SnTl2As2Se6 (space group P-3) by HSE06 → theoretical band gap 1.13 eV [measured: band gap 1.08 eV (powder, diffuse reflectance)]
Al2GaNa4Si3O12Br (space group Cc) by r²SCAN → volume 15.6 Å³ per atom
CoAsS (space group Pmn21), gap: HSE06 by Meep, on r²SCAN with the gap of HSE06 → mask's difference in best focus between two pitches 7.9 nm, contrast of the mask's dense lines 92.4 %
Mo2MgO4 (space group Fd-3m), start: r²SCAN by spin-polarised G0W0 from r²SCAN (with PBEsol+U's spin-orbit coupling added) → band gap by G0W0 from r2SCAN with spin-orbit coupling 2.29 eV, splitting of the conduction edge between the spins by G0W0 from r2SCAN with spin-orbit coupling 0.00 eV, margin from the conduction edge up to the lowest empty d level by G0W0 from r2SCAN with spin-orbit coupling 0.00 eV
berlinite-type GaPO4, temperature: 300 by Boltzmann equation in the hybrid HSE06 → mean lattice thermal conductivity at 300 K by the Boltzmann equation in HSE06 2.62 W/(m K), lattice thermal conductivity in its worst direction at 300 K by the Boltzmann equation in HSE06 2.14 W/(m K), ratio of the best direction's lattice thermal conductivity to the worst's at 300 K by the Boltzmann equation in HSE06 1.68, mean width of the phonons, as a share of their frequency, at 300 K by the Boltzmann equation in HSE06 3.68 %, share of the lattice thermal conductivity that is tunnelling between modes at 300 K by the Boltzmann equation in HSE06 15.46 %
CuZn2AlTe4 (space group I-4) by r²SCAN → hydrostatic piezoelectric coefficient 0.0 pC/N, largest piezoelectric shear coefficient 1.99 pC/N, largest coupling of a shear thickness vibration 0.1 %
ordered Mg0.8Zn0.2S (space group R3m) by r²SCAN → shear modulus 23 GPa, Young's modulus 61 GPa
SnSc3N (space group Pm-3m) by r²SCAN, from the Fermi surface → mean plasma frequency 3.71 eV
TlSbO3 (space group R-3), temperature: 300, carriers: holes, doping: 19 by r²SCAN → mobility of holes at 300 K by AMSET along the second-best axis 7 cm²/(V s), share of polar phonons in the pure crystal's scattering of holes at 300 K 97 %, rate at which polar phonons scatter holes in the pure crystal at 300 K 198.6 per ps, mobility with 10¹⁹ holes per cm³ at 300 K by AMSET 13 cm²/(V s), conductivity with 10¹⁹ holes per cm³ at 300 K by AMSET 21 S/cm, peak power factor with holes at 300 K by AMSET along the best axis 5.0 μW/(cm K²)
Zr5HfN5 (space group C2/m), (0 1 0) slab by r²SCAN → work function 2.62 eV
HgNaF3 (space group R3c) by HSE06 → theoretical band gap 3.41 eV
Ti2GaC MAX phase (space group P63/mmc) by r²SCAN → highest vibration at Γ, without the longitudinal shift 648 cm⁻¹
RuMgLaBaO6 (space group Pc) by HSE06 → theoretical least direct gap 2.70 eV
LiGaGe-type ZnLiSb by r²SCAN → theoretical band gap 0.81 eV
Ca7Sb3O2 (space group I4/mmm) by r²SCAN → width of the hyperbolic range of photon energy 0.09 eV, chroma C* 14, lightness L* 55, redness a* -1, yellowness b* -13, least plasma energy over polarisations 0.89 eV
TiS (space group P63/mmc) by GGA-PBEsol → net magnetic moment 0.00 μB per atom